When Sb5Ga3As8 (Pmm2) is calculated with r2SCAN+D3(BJ), the density of states within about 0.4 eV of the Fermi level is 0.367 states/eV per atom.
When BaAgAlF6 (P312) (at 3 GPa) is calculated with hybrid DFT (HSE06), the calculated smallest direct gap is 5.151 eV and the median energy of the optical transitions is 16.76 eV.
When HfVMo2N2 (Amm2) (on the lattice of TiVMo2N2) is calculated with DFT (r2SCAN), the mean distance to the nearest neighbour is 1.955 Å and the mean distance from the Hf site to its 3 nearest neighbours is 2.131 Å.
We ran DFT (r2SCAN) on Mg2Hg4SSe5 (P3m1) and found that its lattice constant a is 4.296 Å, its lattice constant c is 20.98 Å, its density is 6.331 g/cm³, its mean distance to the nearest neighbour is 2.602 Å, its shortest distance from Se to its first shell of neighbours is 2.574 Å and its longest distance from Se to its first shell of neighbours is 2.690 Å.
When AlPS2Se2 (P1) is calculated with DFT (r2SCAN), the mean electron mass is 0.77 electron masses.
We ran DFT-PBEsol on Pd5AuSn3 (P63/mcm) and found that its elastic constant C33 is 233.3 GPa, its elastic constant C44 is 28.96 GPa, its Poisson's ratio (Hill average) is 0.377, its longitudinal speed of sound in a polycrystal is 4.244 km/s, its transverse speed of sound in a polycrystal is 1.886 km/s and its elastic Debye temperature is 247.5 K.
When C6H14P4O4Te2 (P-1) (-2.4% biaxial strain in the (001) plane) is calculated with rVV10, the longest distance from Te to its first shell of neighbours is 2.049 Å and the strain normal to the (001) plane is 2.246 %.
When GeSiC (I-4m2) (+3% biaxial strain in the (001) plane) is calculated with hybrid DFT (HSE06), the calculated band gap is 0.44 eV.
We ran SevenNet-l3i5+D3(BJ) (machine-learned potential) on Ag5PO4F2 (Amm2) and found that its volume is 14.0 Å³ per atom.
In experiments on PuB6 (Pm-3m), the volume is 10.14 Å³/atom (diffraction). When PuB6 (P4/mmm) is calculated with HISS, the volume is 9.9 Å³ per atom.
We ran r2SCAN+rVV10 on ScTaCo (P4/nbm) (on the lattice of TaNbCo) and found that its calculated band gap is 0.00 eV.
We ran GAM on Zr5Al3 (I4/mcm) and found that its density of states within about 0.4 eV of the Fermi level is 1.068 states/eV per atom.
When Y4C2SeS (R3m) is calculated with DFT (r2SCAN), the calculated smallest direct gap is 0.667 eV.
When Hg2Sn2AsSb3 (Cm) is calculated with MS-PBEl (remark: doubtful: it includes the strain energy of another functional's geometry), the energy of formation is 0.02 eV per atom.
When TiFeCoGa (F-43m) is calculated with MACE-MPA-0 (machine-learned potential), the energy of formation is -0.45 eV per atom.
When Zr3SSe2Te3 (P3m1) is calculated with PET-MAD-S 1.6 (machine-learned potential) (remark: doubtful: it includes the strain energy of another functional's geometry), the energy of formation is -1.37 eV per atom.
When Ru8Si (I4/mmm) (+2.4% uniaxial strain along [110]) is calculated with DFT-PBEsol, the density of states within about 0.2 eV of the Fermi level is 0.941 states/eV per atom, the energy relative to the unstrained cell is 7.643 meV/atom and the uniaxial stress, positive in tension is 7.589 GPa.
We ran BEEF-vdW on Ti3Co2NiSi3 (P3m1) and found that its density of states within about 0.2 eV of the Fermi level is 0.684 states/eV per atom.
When RbCsAg2Te2 (P-3m1) is calculated with TASK, the mean electron mass is 0.15 electron masses.
When Mo4Ru3Al (Pmmm) (on the lattice of Ti4Ru3Al) is calculated with DFT-PBEsol, the density of states within about 0.2 eV of the Fermi level is 1.396 states/eV per atom.
We ran r2SCAN+D3(BJ) on TiWS2Se2 (P-3m1) (+1% biaxial strain in the (0001) plane, other dimensions held) and found that its density of states within about 0.4 eV of the Fermi level is 0.264 states/eV per atom, its energy relative to the unstrained cell is 2.905 meV/atom and its mean in-plane stress, positive in tension is 2.292 GPa.
When PbNb2S6 (P-31m) is calculated with SevenNet-l3i5 (machine-learned potential), the shear modulus (Hill average) is 12.15 GPa, the Young's modulus (Hill average) is 32.29 GPa, the elastic constant C11 is 72.35 GPa, the elastic constant C12 is 42.41 GPa, the elastic constant C13 is 18.08 GPa and the elastic constant C33 is 28.27 GPa.
We ran DFT-PBEsol on SiGeO4 (I-4) (+3.6% shear strain between [100] and [001]) and found that its mean electron mass is 0.55 electron masses.
When Ag2CO3 (P21/m) is calculated with sX-LDA, the calculated smallest direct gap is 2.744 eV.
We ran PET-OMat-S (machine-learned potential) on CaPdAl4 (Cmcm) and found that its shear modulus (Hill average) is 36.49 GPa, its Young's modulus (Hill average) is 93.74 GPa, its Poisson's ratio (Hill average) is 0.284, its longitudinal speed of sound in a polycrystal is 5.716 km/s, its transverse speed of sound in a polycrystal is 3.138 km/s and its elastic Debye temperature is 390.3 K.
We ran rVV10 on C40H42 (P-1) and found that its longest distance from C to its first shell of neighbours is 1.508 Å.
When InAl4P4N (Imm2) is calculated with DFT (r2SCAN), the shear modulus (Hill average) is 52.76 GPa, the Young's modulus (Hill average) is 134.3 GPa, the Poisson's ratio (Hill average) is 0.273, the Vickers hardness (empirical estimate) is 7.967 GPa and the longitudinal speed of sound in a polycrystal is 7.345 km/s.
When AsBi (C2/m) is calculated with DFT-PBEsol, the mean distance from the Bi site to its 3 nearest neighbours is 2.904 Å.
We ran PET-OMAD-S (machine-learned potential) on Cd2Pb3SnS6 (P3m1) and found that its elastic constant C44 is 37.11 GPa, its Poisson's ratio (Hill average) is 0.319, its longitudinal speed of sound in a polycrystal is 3.712 km/s, its transverse speed of sound in a polycrystal is 1.914 km/s and its elastic Debye temperature is 223.6 K.
When Mg4N2Se (Cmcm) is calculated with DFT-PBEsol, the hole mass (harmonic mean over directions) is 0.519 m_e.
We ran DFT-PBEsol on CaVCrB6 (Imm2) (+1.6% biaxial strain in the (001) plane) and found that its volume is 9.5 Å³ per atom.
We ran DFT (LDA) on ZrCuAl (Imma) (+1.5% uniaxial strain along [010]) and found that its density of states within about 0.2 eV of the Fermi level is 1.153 states/eV per atom.